{"formula": "ScZnAlO4", "sg": "R3m", "xc": "mBJ", "remark": "doubtful", "effective mass of electrons [m_0]": 2.57}
{"formula": "TiMo7", "sg": "Im-3m", "xc": "MACE-MPA-0 (machine-learned potential)", "volume [A^3/atom]": 15.8}
{"formula": "B₃PAsSb", "sg": "P3m1", "xc": "r²SCAN+SOC", "effective mass of electrons [m_0]": 0.32}
{"formula": "Mg3BeP2N6", "sg": "P1", "xc": "DFT (LDA)", "hole eff. mass (directional harmonic avg.) [m_0]": 1.254, "mixing enthalpy with respect to Cmc21 Mg₂PN₃ and Cmc21 Be₂PN₃ [meV atom⁻¹]": 37.91}
{"formula": "Tl₃SO₄F", "sg": "P4̄3m", "xc": "DFT-HSE06", "remark": "without LO-TO splitting", "maximum zone-center phonon frequency (no LO-TO splitting) [cm⁻¹]": 1055}
{"formula": "KTaO3", "sg": "Pm-3m", "case": "+3.6% shear strain between [110] and [001]", "xc": "DFT-r2SCAN", "lowest ω_opt(Γ) (< 0 if imaginary) [cm⁻¹]": -60.81}
{"formula": "Ca4Bi6O13", "sg": "Amm2", "case": "at 10 GPa", "xc": "DFT (LDA)", "calculated minimum direct band gap [eV]": 1.798, "experiment": "Ca4Bi6O13 (Amm2) at ambient pressure: band gap = 2.82 eV (powder, diffuse reflectance)"}
{"formula": "GaAl2BP4", "sg": "R3m", "case": "+1.2% biaxial strain in the (0001) plane", "xc": "M05-2X", "calculated minimum direct band gap [eV]": 3.919}
{"formula": "MgZnO₂", "sg": "P6̄m2", "xc": "HSE06@PBE", "calculated E_gap [eV]": 3.00, "experiment": "Mg0.5Zn0.5O (alloy): band gap = 4.5 eV (film, metastable solid solution)"}
{"formula": "Ta₃ZrN₄", "sg": "P6̄m2", "xc": "DFT-r2SCAN", "D(E) averaged from about 0.2 eV below to about 0.2 eV above E_F [states/eV per atom]": 0.263}
{"formula": "HfSn₂S₅Se", "sg": "Cm", "case": "[001] axis strained uniaxially by -1.5%", "xc": "optB88-vdW", "volume [A^3/atom]": 23.9}
{"formula": "InSbSeTe2", "sg": "C2/m", "case": "+1% uniaxial strain along [010]", "xc": "MACE-MPA-0+D3(BJ) (machine-learned potential)", "strain energy [meV atom⁻¹]": 0.401, "stress along the uniaxial loading direction (positive for tension) [GPa]": 0.429}
{"formula": "Ni2Sn", "sg": "Pmmn", "xc": "PET-OMat-S (machine-learned potential)", "lowest ω_opt(Γ) (< 0 if imaginary) [cm⁻¹]": 40.35}
{"formula": "antiperovskite Mn₄N", "case": "[001] axis strained uniaxially by +0.5%", "xc": "DFT-HSE06", "D(E) averaged from about 0.2 eV below to about 0.2 eV above E_F [states/eV per atom]": 0.528, "spin polarization P close to the Fermi level [%]": -82.24, "highest spin moment of any atom [μ_B]": 4.202, "strain energy [meV atom⁻¹]": 0.066, "stress along the uniaxial loading direction (positive for tension) [GPa]": 0.288, "experiment": "unstrained Mn4N (Pm-3m): ordered moment = 3.8 μB (for Mn, 1a site)"}
{"formula": "La₃O₄At", "sg": "P4/mmm", "xc": "DFT-PBEsol", "lowest ω_opt(Γ) (< 0 if imaginary) [cm⁻¹]": 37.59, "relative permittivity ε_r (electronic contribution, averaged over directions)": 5.187, "n_∞ (orientational average)": 2.277, "n_e − n_o": -0.197}
{"formula": "CaIrO3-type MgSiO₃", "case": "+1.12% [010]/[100] shear strain", "xc": "DFT-PBEsol", "lowest ω_opt(Γ) (< 0 if imaginary) [cm⁻¹]": 206.2}